DFT results

r2SCAN+SOC gives Nb₂V₂GeSi (P4mm) a volume of 15.0 Å³ per atom.
DFT-PBEsol gives SrAgO₂ (P4/mmm) (under uniaxial strain of +1.6% in the [001] direction) a density of states within about 0.2 eV of the Fermi level of 0.154 states/eV per atom, a mean Fermi velocity of 8.282 10⁵ m/s, an energy relative to the unstrained cell of 1.511 meV/atom and a uniaxial stress, positive in tension of 2.063 GPa.
r2SCAN+D4 gives Ga4CO4 (Cmc21) (remark: doubtful) a hole mass (harmonic mean over directions) of 0.854 m_e.
mTASK predicts that KNaO₆At₂ (R3) has a computed band gap of 2.40 eV.
rev-vdW-DF2 predicts that niobium arsenide (NbAs) (I4₁md) has a lowest optical phonon at the zone centre (negative if imaginary) of 145.0 cm⁻¹.
DFT-HSE06 predicts that CoSF (P3m1) (constrained to the IrSF lattice) has a computed smallest direct gap of 2.878 eV.
DFT-HSE06 gives Mg2GeO4 (P-3m1) (on the lattice of Mg2SiO4) a computed band gap of 5.80 eV. In the lab, Mg2GeO4 (spinel, Fd-3m) shows an optical gap of 5.1 eV (film, spectroscopic ellipsometry).
PET-OMAD-S (machine-learned potential) predicts that In2SSe2 (Cc) has a volume of 27.9 Å³ per atom.
PBEsol+D3 predicts that RbInO₂ (R3̄m) (remark: without LO-TO splitting) has a highest zone-center phonon of 472 cm⁻¹.
MACE-MPA-0 (machine-learned potential) predicts that Ti₃Ru₂CoAl₃ (P6̄2m) (remark: without LO-TO splitting) has a highest zone-center phonon of 305 cm⁻¹.
evGW0@r2SCAN predicts that YScIn2N4 (R-3m) has a computed smallest direct gap of 2.878 eV.
DFT (LDA) gives RuIrGe₂ (P4/mmm) a formation energy of -0.13 eV per atom.
DFT-PBEsol predicts that In2Ga2AsSbP2 (Pm) has a volume of 25.3 Å³ per atom.
rev-vdW-DF2 gives Ag₃SeF (R3) (constrained to the Ag₃SF lattice) a computed band gap of 0.48 eV.
DFT-PBEsol gives SrZrRh₂ (P4/mmm) a formation energy of -0.53 eV per atom.
r2SCAN+rVV10 predicts that SrAgZnGa (R3m) (remark: doubtful: it includes the strain energy of another functional's geometry) has a formation energy of -0.28 eV per atom.
HSE06+D3(BJ) predicts that Sb₄O₂S₂TeSe (Cm) has a lowest optical phonon at the zone centre (negative if imaginary) of 24.58 cm⁻¹.
DFT-HSE06 predicts that Y₂Sc₂AlN₅ (R3m) has a volume of 11.9 Å³ per atom.
MACE-MPA-0 (machine-learned potential) gives LuSc3Ti2Co6 (Cm) a transverse speed of sound in a polycrystal of 2.680 km/s and an elastic Debye temperature of 363.1 K.
MEAM (force field) gives MoPt2-type VNi₂ (-0.8% isotropic strain within the (001) plane) (remark: doubtful: it relaxed to a cell whose proportions differ from the given one's by over 8%) a volume of 12.0 Å³ per atom. When unstrained VNi2 (Immm) is measured, the volume is 11.57 Å³/atom (diffraction).
SevenNet-l3i5 (machine-learned potential) gives Fe2RuIn3 (P4/mmm) a formation energy of 0.26 eV per atom.
PET-MAD-S 1.6 (machine-learned potential) gives PdAl₂ (Fm3̄m) (+1.2% isotropic strain within the (001) plane) a volume of 17.4 Å³ per atom.
PET-OMat-S (machine-learned potential) gives Mn5Pt (Cmmm) a bulk modulus of 91 GPa.
rev-vdW-DF2 predicts that Cu₂ZrS₃ (C2/m) (remark: doubtful: it includes the strain energy of another functional's geometry) has a formation energy of -0.99 eV per atom.